Formula & Symmetry & expt. & Functional & Result \\
\hline
zinc blende CuBr & - & a = 5.68 Å (cubic) & GGA-PBEsol & lattice constant a 5.588 Å \\
spinel CdYb$_{2}$S$_{4}$ & - & a = 11.068 Å (spinel) & optB88-vdW & lattice constant a 11.173 Å \\
NdAlO3 & R-3c & a = 5.319, c = 12.91 Å (rhombohedral, hexagonal cell) & r2SCANh & lattice constant a 5.323 Å; lattice constant c 12.884 Å \\
type-I clathrate K$_{4}$Si$_{23}$ & - & a = 10.275 Å (clathrate I) & BLYP & lattice constant a 10.513 Å \\
Cs2SO4 & Pnma & a = 6.26 Å (oP28, on the paper's own axes) & GGA-PBEsol & lattice constant a 8.234 Å; lattice constant b 6.200 Å; lattice constant c 10.876 Å \\
PbCl2-type BaBr$_{2}$ & - & a = 8.276, b = 4.956, c = 9.919 Å (quoted from Brackett et al., on the paper's own axes) & MS2 & lattice constant a 8.293 Å; lattice constant b 4.990 Å; lattice constant c 9.956 Å \\
NaSi3BO8 & P-1 & a = 7.839, b = 12.373, c = 6.807 Å (triclinic feldspar, B ordered in T1o, single crystal, 300 K, C-1 setting, single-crystal X-ray diffraction, on the paper's own axes) & PBE0 & lattice constant a 6.826 Å; lattice constant b 7.229 Å; lattice constant c 7.464 Å; cell angle α 115.00 degrees; cell angle β 100.80 degrees; cell angle γ 106.98 degrees \\
AlB2-type TaB2 & P6/mmm & a = 3.088 Å (AlB2 type, X-ray diffraction) & BEEF-vdW & lattice constant a 3.100 Å; lattice constant c 3.326 Å \\
marcasite-type RuP2 & Pnnm & a = 5.117, b = 5.891, c = 2.871 Å (diffraction, on the paper's own axes) & LDA & lattice constant a 5.077 Å; lattice constant b 5.839 Å; lattice constant c 2.850 Å \\
wurtzite InN & - & a = 3.53 Å (300 K) & revTPSS & lattice constant a 3.558 Å; lattice constant c 5.730 Å \\
orthorhombic perovskite MnNaF$_{3}$ & - & a = 5.747, b = 8.004, c = 5.548 Å (diffraction, on the paper's own axes) & r2SCANh & lattice constant a 5.729 Å; lattice constant b 7.933 Å; lattice constant c 5.481 Å \\
Tl$_{3}$AsSe$_{3}$ & R3m, #160 & a = 9.8, c = 7.08 Å & revPBE+D3 & lattice constant a 9.807 Å; lattice constant c 7.112 Å \\